Calculated properties

We ran GGA-PBE on C<sub>5</sub>Ta<sub>4</sub> (I4/m) (-1% equibiaxial strain in (001)) and found that its computed electronic band gap is 0.00 eV.
When CaCoF<sub>4</sub> (C2/c) is calculated with PBE+U, the cell volume per atom is 12.9 Å³/atom.
Measurements on BaS3Zr (Pnma) find a Young's modulus of 84.2 GPa (single crystal, nanoindentation). We ran r²SCAN on perovskite BaS<sub>3</sub>Zr and found that its Hill-averaged shear modulus G<sub>H</sub> is 30.56 GPa, its Hill Young's modulus E<sub>H</sub> is 77.04 GPa, its Hill-averaged Poisson ratio is 0.260, its v<sub>L</sub> (polycrystal) is 4.656 km/s and its transverse acoustic velocity v<sub>T</sub> in polycrystalline form is 2.650 km/s.
We ran GGA-PBE on AsBaCa<sub>2</sub>P (P4mm) (-0.8% equibiaxial strain in (100)) and found that its strain energy is 0.930 meV atom⁻¹ and its average in-plane stress (tensile positive) is -0.479 GPa.
When C<sub>2</sub>HfZr (P4/mmm) is calculated with DFT-LDA, the E<sub>f</sub> is -1.02 eV per atom.
Experiment gives unstrained AsFeS (P21/c) a volume of 14.62 Å³/atom (diffraction). We ran r²SCAN on arsenopyrite (AsFeS) (-1.5% equibiaxial strain in (001)) and found that its cell volume per atom is 13.9 Å³/atom.
We ran MACE-MPA-0 (machine-learned potential) on AlBNP (P3m1) and found that its Hill-averaged shear modulus G<sub>H</sub> is 72.37 GPa, its Hill Young's modulus E<sub>H</sub> is 182.6 GPa, its c<sub>11</sub> is 240.9 GPa, its c<sub>12</sub> is 83.77 GPa, its c<sub>13</sub> is 58.85 GPa and its c<sub>33</sub> is 262.6 GPa.
We ran vdW-DF on Ag2V3S6Te (P-62m) (+1.2% uniaxial strain along [1-100]) and found that its electronic density of states near the Fermi level (within about 0.4 eV) is 0.470 states/eV per atom.
We ran LAK on GeSi<sub>3</sub> (P-4m2) and found that its Hill-averaged shear modulus G<sub>H</sub> is 70.25 GPa, its Hill Young's modulus E<sub>H</sub> is 167.1 GPa, its c<sub>11</sub> is 191.6 GPa, its c<sub>12</sub> is 24.28 GPa and its c<sub>13</sub> is 53.20 GPa.
When BCo (Pnma) is measured, a = 5.25, b = 3.042, c = 3.956 Å (powder X-ray diffraction, on the paper's own axes). When BCo (Pnma) at ambient pressure is measured, the density is 7.323 g/cm³ (X-ray). We ran r²SCAN on BCo (Pnma) (2.5 GPa) and found that its unit-cell parameter a is 5.100 Å, its b lattice parameter is 3.037 Å, its cell parameter along the c axis is 3.878 Å, its crystallographic density D<sub>x</sub> is 7.711 g/cm³, its average nearest-neighbor distance is 1.947 Å and its shortest Co–X distance (X in the first shell) is 2.061 Å.
When antifluorite Li<sub>2</sub>Te (0.5 GPa) is calculated with PW91, the electron band mass is 0.36 m_0.
When Rh2O3(III)-type In<sub>2</sub>O<sub>3</sub> is calculated with r²SCAN+D3(BJ)-ATM (remark: doubtful), the orientationally averaged effective hole mass (harmonic average) is 2.155 m_0.
When CoNiPt (Imm2) (-2% equibiaxial strain in (001)) is calculated with GGA-PBE, the longest center-to-vertex distance in the Pt coordination polyhedron is 2.616 Å and the out-of-plane strain normal to (001) is 1.844 %.
When NZr<sub>3</sub> (P6<sub>3</sub>22) is calculated with DFT-LDA, the E<sub>f</sub> is -1.25 eV per atom.
When cubic BiLi<sub>3</sub> (+1.2% equibiaxial strain in (001)) is calculated with GGA-PBE, the cell volume per atom is 19.7 Å³/atom.
We ran DFT-LDA on RbVNiO6 (Imma) (remark: doubtful) and found that its cell parameter along the c axis is 9.582 Å.
When zinc-blende GaBi (F-43m) is calculated with revPBE (remark: without LO-TO splitting), the highest-frequency Γ mode without LO–TO splitting is 167 1/cm.
We ran r²SCAN+D3(BJ) on IrTe<sub>2</sub> (P-3m1) (-1.5% equibiaxial strain in (11-20)) and found that its out-of-plane strain normal to (11-20) is 1.207 %.
When FeMn<sub>2</sub>Pt (F-43m) is calculated with SevenNet-0 (machine-learned potential) (remark: without LO-TO splitting), the highest-frequency Γ mode without LO–TO splitting is 212 1/cm.
When Gd<sub>2</sub>LiO<sub>6</sub>Ru (P2<sub>1</sub>/c) is calculated with PBE+U, the cell volume per atom is 11.8 Å³/atom.
When CuO<sub>8</sub>ScW<sub>2</sub> (P2) is calculated with HSE, the computed electronic band gap is 1.69 eV.
When CdGe<sub>2</sub>O<sub>7</sub>Sn (C2) (-0.8% equibiaxial strain in (001)) is calculated with r²SCAN+rVV10, the cell volume per atom is 12.7 Å³/atom.
When CdO<sub>4</sub>SiZn (Pmma) is calculated with GGA-PBEsol (remark: doubtful), the orientationally averaged effective hole mass (harmonic average) is 2.560 m_0.
When GeSi<sub>12</sub>Sn (R3m) (-0.75% equibiaxial strain in (0001)) is calculated with GGA-PBEsol, the unit-cell parameter a is 3.873 Å, the cell parameter along the c axis is 67.44 Å, the crystallographic density D<sub>x</sub> is 3.005 g/cm³, the average nearest-neighbor distance is 2.364 Å, the shortest Sn–X distance (X in the first shell) is 2.492 Å and the longest center-to-vertex distance in the Sn coordination polyhedron is 2.581 Å.
We ran r²SCAN on CrCs<sub>2</sub>F<sub>7</sub>Rb (Cmmm) and found that its magnetic moment per atom is 0.18 μB/atom.
When antiperovskite Co<sub>3</sub>GaN is calculated with GGA-PBEsol, the crystallographic density D<sub>x</sub> is 8.567 g/cm³, the average nearest-neighbor distance is 2.001 Å, the unit-cell parameter a is 3.696 Å and the average distance from the Co site to its 2 nearest neighbors is 1.848 Å.
When GaN<sub>4</sub>Pb<sub>2</sub>Ta (P4mm) is calculated with HSE06@PBE, the computed minimum direct energy gap is 1.271 eV.
In the lab, unstrained Ca3O6W (P21/c) shows a volume of 12.91 Å³/atom (diffraction). We ran GGA-PBEsol on Ca<sub>3</sub>O<sub>6</sub>W (R-3) (-2% equibiaxial strain in (0001)) and found that its cell volume per atom is 13.4 Å³/atom.
We ran GGA-PBEsol on AlGaO<sub>6</sub>Sc<sub>2</sub> (R3) (-1.5% equibiaxial strain in (0001)) and found that its computed electronic band gap is 4.39 eV.
We ran GGA-PBEsol on HfZrSe4 (Cmmm) (on the lattice of HfTiSe4) and found that its electronic density of states near the Fermi level (within about 0.2 eV) is 0.106 states/eV per atom.
Experiment gives BaZnAsF (P4/nmm) a Debye temperature of 292 K (polycrystal, calorimetric, T^3 term of the low-temperature specific heat). When BaZnAsF (P4/nmm) is calculated with DFT-LDA, the c<sub>33</sub> is 89.20 GPa, the c<sub>44</sub> is 40.48 GPa, the Hill-averaged Poisson ratio is 0.272, the v<sub>L</sub> (polycrystal) is 4.358 km/s, the transverse acoustic velocity v<sub>T</sub> in polycrystalline form is 2.441 km/s and the Debye characteristic temperature from elastic data is 298.2 K.
Experimentally, S2W (single layer, P63/mmc) has a hole mass of 0.39 m_e (monolayer, film, 300 K, parabolic fit of ARPES bands). When 3R-S<sub>2</sub>W (+2% [0001] uniaxial strain) is calculated with r²SCAN+D3(BJ), the orientationally averaged effective hole mass (harmonic average) is 0.692 m_0, the strain energy is 0.972 meV atom⁻¹ and the σ<sub>uniaxial</sub> (tensile > 0) is 0.815 GPa.